rhombohedral NbTiN2 (R3m, rhombohedral)
functional: PBEsol
DOS near EF (about ±0.2 eV): 0.544 states/eV per atom
mean carrier speed at the Fermi energy: 4.176 10⁵ m/s
modulus of rigidity (Hill average): 64.80 GPa
VRH-averaged elastic modulus E: 177.6 GPa
elastic stiffness c11: 301.0 GPa
elastic stiffness c12: 176.9 GPa

rock-salt YN
functional: HSE06
theoretical band gap Eg: 1.07 eV
experimental value: band gap = 1.5 eV

cubic ordered HgSe0.75S0.25 (P-43m, cubic)
functional: PBEsol
transverse wave speed cT in a polycrystalline solid: 1.348 km s⁻¹
Debye temperature from elastic constants: 148.9 K

cubic Rb2S, +2.25% uniaxial strain along [001]
functional: PBEsol
remark: doubtful
harmonic mean of the directional hole effective masses: 2.448 m0

T2-MgAl2C2, +1.6% biaxial strain in the (11-20) plane
functional: PBE+D3(BJ)
remark: doubtful
harmonic mean of the directional hole effective masses: 0.617 m0

Ti (P6/mmm), +0.5% uniaxial strain along [1-100]
functional: LDA
atomic volume: 15.8 Å³/atom
experimental value: unstrained Ti (P63/mmc): volume = 17.66 Å³/atom (diffraction)

trigonal CsRb2I3 (P-3m1, trigonal)
functional: LDA
modulus of rigidity (Hill average): 9.96 GPa
VRH-averaged elastic modulus E: 25.15 GPa
highest phonon frequency at q = 0 for the cell used in the calculation: 81.46 1/cm
E_mix (ref. CsI and RbI, both Pm-3m): 4.054 meV/atom
polycrystalline Poisson's ratio ν (Hill average): 0.262
isotropic aggregate VP: 2.572 km s⁻¹

orthorhombic AgAl3 (Cmmm, orthorhombic)
functional: r²SCAN
DOS near EF (about ±0.2 eV): 0.336 states/eV per atom
mean carrier speed at the Fermi energy: 10.96 10⁵ m/s
direction-averaged ωp: 9.684 eV
⟨ρλ⟩ (orientational average): 7.098 10⁻¹⁶ Ω m²